NiPt (Amm2) (uniaxial strain ∥ [001]: +0.5%) was studied in MS2, where its density of states within about 0.2 eV of the Fermi energy equals 0.605 states/eV per atom, its spin polarisation near the Fermi level equals -40.80 % and its maximum local spin moment equals 1.114 μB. Experiment gives unstrained Ni0.5Pt0.5 (alloy, Fm-3m) an ordered moment of 0.28 μB (for Ni, magnetic diffuse neutron scattering).